Simulation summary

Q: What does r²SCAN, Reuss's bound at 300 K give for IrSbS (space group #29)?
A: The r2SCAN Reuss-averaged bulk modulus at 300 K is 148.3 GPa.

Task: estimate the r²SCAN, Reuss's bound at 300 K result for AuCu3-type YTl3 (space group #221).
Answer: r2SCAN Reuss-averaged bulk modulus at 300 K 49.2 GPa

Task: estimate the r²SCAN, Reuss's bound at 300 K result for ScTi2B6 (space group #191).
Answer: r2SCAN Reuss-averaged bulk modulus at 300 K 225 GPa

Task: estimate the r²SCAN, Reuss's bound at 300 K result for BaCu2SeS (space group #129).
Answer: r2SCAN Reuss-averaged bulk modulus at 300 K 60.5 GPa

Q: What does r²SCAN, Reuss's bound at 300 K give for Os2TiAl (space group Fm-3m)?
A: The r2SCAN Reuss-averaged bulk modulus at 300 K is 254 GPa.

Task: estimate the r²SCAN, Reuss's bound at 300 K result for TmRu3B2 (space group #191).
Answer: r2SCAN Reuss-averaged bulk modulus at 300 K 231 GPa

Task: estimate the r²SCAN, Reuss's bound at 300 K result for Tm2Zn17 (space group #166).
Answer: r2SCAN Reuss-averaged bulk modulus at 300 K 90.2 GPa

Experimentally, AlBO3 (R-3c) has a bulk modulus of 207.2 GPa (synchrotron powder XRD in a diamond anvil cell at room temperature).
Q: What does r²SCAN, Reuss's bound at 300 K give for calcite-type AlBO3?
A: The r2SCAN Reuss-averaged bulk modulus at 300 K is 211.8 GPa.

Experimentally, CoSi (P213) has a bulk modulus of 207 GPa.
Q: What does r²SCAN, Reuss's bound at 300 K give for B20 CoSi?
A: The r2SCAN Reuss-averaged bulk modulus at 300 K is 234.4 GPa.

Experiment gives Sr2MgSi2O7 (P-421m) a bulk modulus of 107 GPa (high-pressure synchrotron X-ray diffraction).
Q: What does r²SCAN, Reuss's bound at 300 K give for Sr-åkermanite (Sr2MgSi2O7) (space group P-421m)?
A: The r2SCAN Reuss-averaged bulk modulus at 300 K is 90.3 GPa.

Task: estimate the r²SCAN, Reuss's bound at 300 K result for NpS2 (space group Fm-3m).
Answer: r2SCAN Reuss-averaged bulk modulus at 300 K 90 GPa

Task: estimate the r²SCAN, Reuss's bound at 300 K result for Rb4OBr2 (space group #139).
Answer: r2SCAN Reuss-averaged bulk modulus at 300 K 13 GPa

Q: What does r²SCAN, Reuss's bound at 300 K give for AcTeBr (space group #129)?
A: The r2SCAN Reuss-averaged bulk modulus at 300 K is 48.4 GPa.

Experimentally, MgB2 (P6/mmm) has a bulk modulus of 143.9 GPa (ceramic, resonant ultrasound spectroscopy).
Task: estimate the r²SCAN, Reuss's bound at 300 K result for hexagonal MgB2.
Answer: r2SCAN Reuss-averaged bulk modulus at 300 K 141.8 GPa

Q: What does r²SCAN, Reuss's bound at 300 K give for InS (space group #58)?
A: The r2SCAN Reuss-averaged bulk modulus at 300 K is 19 GPa.

Task: estimate the r²SCAN, Reuss's bound at 300 K result for Ca2Si (space group Fm-3m).
Answer: r2SCAN Reuss-averaged bulk modulus at 300 K 37 GPa